| formula | symmetry | theory | remark | atomic volume [A^3/atom] | experimental value |
|---|---|---|---|---|---|
| Cd9ZnHg2S12 | Cm | PET-OMat-S (machine-learned potential) | - | 26 | - |
| NaAgGeS3 | P21 | r2SCAN | - | 24 | - |
| Bi4Se5S | Pm | PBE+D3(BJ) | - | 28 | - |
| VCrF6 | R-3 | PBEsol | - | 12 | - |
| Hf3SnSe8 | P-3m1 | optB88-vdW | - | 26 | - |
| CuAu-ordered AlGaAs2 | - | GFN1-xTB (tight binding) | - | 23 | - |
| PbSiGe2 | Pmn21 | PBE | - | 27 | - |
| Si2GeO6 | C2 | rigid-ion Morse (force field) | - | 14 | - |
| Bi2Sb2Se3Te3 | Cm | PBE | - | 33 | - |
| Al2AsSb | P-4m2 | LDA | - | 26 | - |
| YRu2Si2 | I4/mmm | PET-MAD-S 1.6 (machine-learned potential) | - | 16 | - |
| Mn2FeCo2Ni7 | Pm | PBEsol | - | 11 | - |
| CaMnO3 | Pnma | SevenNet-0 (machine-learned potential) | not the ground state | 11 | - |
| Ge2Si5C5 | Cm | r2SCAN | - | 16 | - |
| GaH3 | Fd-3m | r2SCAN | - | 12 | - |
| BPS2O2 | C2 | PBEsol | - | 15 | - |
| wurtzite SiGe | P63mc | PBEsol | - | 22 | - |
| CdZnAl3GaO8 | R3m | PBEsol+U | - | 10 | - |
| TaPO5 | P4/nmm | PBEsol | - | 12 | TaPO5 (P21/c): volume 14.08 Å³/atom (diffraction) |
| α-quartz GeO2 | P3221 | PET-MAD-S 1.6 (machine-learned potential) | - | 14 | volume 13.54 Å³/atom (298 K, diffraction) |
| alpha-cristobalite SiO2 | P41212 | MACE-MPA-0 (machine-learned potential) | - | 16 | volume 14.35 Å³/atom (diffraction) |
| AlSb | F-43m | revPBE | - | 31 | volume 28.86 Å³/atom (diffraction) |
| Ca2TiSnO6 | I4/m | SevenNet-l3i5+D3(BJ) (machine-learned potential) | - | 12 | - |
| RuB2 | Pmmn | PET-OMAD-S (machine-learned potential) | - | 9 | volume 8.97 Å³/atom (diffraction) |
| B1 YSb | - | PBE | - | 30 | volume 29.28 Å³/atom (diffraction) |
| NaCl-type LuBi | - | PET-OMAD-S (machine-learned potential) | - | 30 | - |
| ScGaMgO4 | R3m | PBE | - | 12 | - |
| Li2TaNbS6 | R3 | PBE | - | 19 | - |
| Ni2Cu | P-3m1 | PET-OMat-S (machine-learned potential) | - | 11 | - |
| LuGaO3 | P63/mmc | MACE-MPA-0 (machine-learned potential) | - | 12 | - |
| In2SeS | R3m | PET-MAD-S 1.6+D3(BJ) (machine-learned potential) | - | 28 | - |
| HfGeO4 | Fmmm | MACE-MPA-0 (machine-learned potential) | - | 27 | HfGeO4 (I41/a): volume 10.34 Å³/atom (diffraction) |